Calculated properties

compound  symmetry  system  functional  remark  largest local spin magnetic moment μ$_{spin}$ [Bohr magnetons]  measured
monoclinic YFeF$_6$(100)  No. 12  5.2 Å film  DFT-PBEsol  doubtful: the result may have an error that comes from the set-up or the analysis  3.882  -
Ca2FeReO6  P21/c  -  DFT-PBEsol  doubtful: differences from other cells or methods may come from unequal k-meshes, smearings or other settings  3.469  ordered moment = 4.2 μB (monoclinic double perovskite, low-temperature phase 2, for Fe, 2 K, neutron powder diffraction)
AlZn15S10Te6  P1  -  DFT (r2SCAN)  doubtful  0.018  -
La2CoPtO6  P21/c  (010) surface, 5.8 Å film  optB88-vdW  -  1.865  -